When Al0.75Ga0.25N (alloy, wurtzite, P63mc) is measured, the band gap is 5.25 eV (film, 300 K, deep-UV photoluminescence). LAK predicts that Al3GaN4 (space group P-4m2) has a theoretical smallest direct gap of 4.304 eV.
ωB97X gives CsKRb2Ag4Te4 (space group I4mm) a theoretical band gap of 5.47 eV.
MS1 predicts that half-Heusler ZrPtPb has a hole mass (harmonic mean over directions) of 0.323 m_e.
HSE06 gives GeBi2SeTe3 (space group R3m) a theoretical band gap of 0.28 eV.
PBEsol gives Hf2N2O (space group I4/mmm) a formation energy of -2.34 eV per atom.
MACE-MPA-0 (machine-learned potential) gives K2SrMgBi2 (space group P-4m2) a lowest optical phonon at the zone centre (negative if imaginary) of 48.69 cm⁻¹.
PET-OMAD-S (machine-learned potential) gives C2SiGe3 (space group Cm) a lowest optical phonon at the zone centre (negative if imaginary) of 115.8 cm⁻¹.
HSE06 gives BeCd2O3 (space group Imm2) (using the BeMg2O3 cell parameters) a theoretical band gap of 2.25 eV.